Simulation summary

## Au2In2Sb in P3m1, #156, 3 GPa
DFT (PBEsol) results
volume: 23 Å^3/atom

## Al4LaRhSi2 in P4/mmm, #123
hybrid DFT (HSE06) results
volume: 18 Å^3/atom

## AuInPd2 in P4/mmm, #123
DFT (r2SCAN) results
volume: 17 Å^3/atom

## MgPd3 in Pmmn, at 12 GPa
EAM (force field) results
volume: 15 Å^3/atom

## C2NbSi in Pmc2_1, #26
DFT (r2SCAN) results
volume: 12 Å^3/atom

## GaSrZn3 in I4mm, #107, +0.75% equibiaxial strain in (110)
PET-OMAD-S (machine-learned potential) results
volume: 20 Å^3/atom

## Se in R-3, at 1.5 GPa
r2SCAN+D3(BJ) results
volume: 25 Å^3/atom
lab value: Se (R-3) at ambient pressure: volume 27.51 Å³/atom (diffraction)

## BiIn2Ni3 in P6/mmm, #191, +2.25% equibiaxial strain in (0001)
DFT (PBEsol) results
volume: 18 Å^3/atom